Simulation summary

LDA run on zinc-blende copper monochloride (110) (F-43m), 11.2 Å thick finished: calculated electronic band gap = 1.5 eV [observed: bulk CuCl (F-43m): band gap 3.39 eV (2 K)]